Calculated properties

| Compound | Symmetry | Case | Method | Remark | Highest Γ-point phonon frequency [cm-1] | measured |
|---|---|---|---|---|---|---|
| Cu₃Ga | Pm-3m | same cell size and shape as Ni₃Ga | DFT (r2SCAN) | without LO-TO splitting | 285 | - |
| Hf3S4Se2 | P-3m1 | +2% biaxial strain in the (0001) plane, other dimensions held | PBE+D3(BJ) | without LO-TO splitting | 313 | - |
| InAl₂BP₄ | P3m1 | - | GFN1-xTB (tight binding) | without LO-TO splitting | 642 | - |
| GeInSbS₄ | I-4m2 | - | PET-OMat-S (machine-learned potential) | without LO-TO splitting | 224 | - |
| W₆Ag | Fmmm | - | PET-OMAD-S (machine-learned potential) | without LO-TO splitting | 206 | - |
| CaMg₁₄Ta | P-6m2 | - | DFT-PBEsol | without LO-TO splitting | 278 | - |
| Hf₄SnO₁₀ | C2/m | - | MACE-MPA-0 (machine-learned potential) | without LO-TO splitting | 658 | - |
| W₃ZrSe₈ | P-6m2 | - | GFN1-xTB (tight binding) | without LO-TO splitting | 299 | - |
| VH2 | Fm-3m | on the lattice of TiH2 | MACE-MPA-0 (machine-learned potential) | without LO-TO splitting | 1152 | - |
| In₂AlN₃ | Imm2 | uniaxial strain ∥ [001]: -3.6%, transverse dimensions constant | SevenNet-l3i5+D3(BJ) (machine-learned potential) | without LO-TO splitting | 712 | - |
| MgGeO₃ | R32 | - | DFT-PBE | without LO-TO splitting | 684 | MgGeO3 (R-3): highest zone-centre phonon = 722 cm⁻¹ (powder, Raman and infrared spectroscopy) |
| Ga3SbN4 | P3m1 | - | GFN1-xTB (tight binding) | without LO-TO splitting | 564 | - |